DFT results

HSE06 run on tetragonal Nb₄W₅ in No. 139, +2.4% [110] uniaxial strain finished: mean atomic volume = 16.7 A^3/atom
PBEsol run on rhombohedral SrAgCl₆ in No. 166 finished: mean atomic volume = 25.9 A^3/atom
r2SCAN run on hexagonal LuIrAl in No. 189, biaxially strained by -3.6% in the (0001) plane finished: mean atomic volume = 18.0 A^3/atom
HSE06 run on monoclinic Hf₃Mo₄N₇ in No. 12 finished: mean atomic volume = 10.8 A^3/atom
PET-OMat-S (machine-learned potential) run on tetragonal CuGe₄Se₃Te₂ in No. 107, at 4 gigapascals finished: mean atomic volume = 22.0 A^3/atom
PET-MAD-S 1.6 (machine-learned potential) run on orthorhombic Lu₄CSeS in No. 74 finished: mean atomic volume = 21.8 A^3/atom
r2SCAN run on chalcopyrite AgGaS2 in I-42d finished: mean atomic volume = 21.7 A^3/atom [experiment: volume 21.30 Å³/atom (diffraction)]
PET-OMat-S (machine-learned potential) run on orthorhombic Nb₂Ru₅Ir in No. 47 finished: mean atomic volume = 14.9 A^3/atom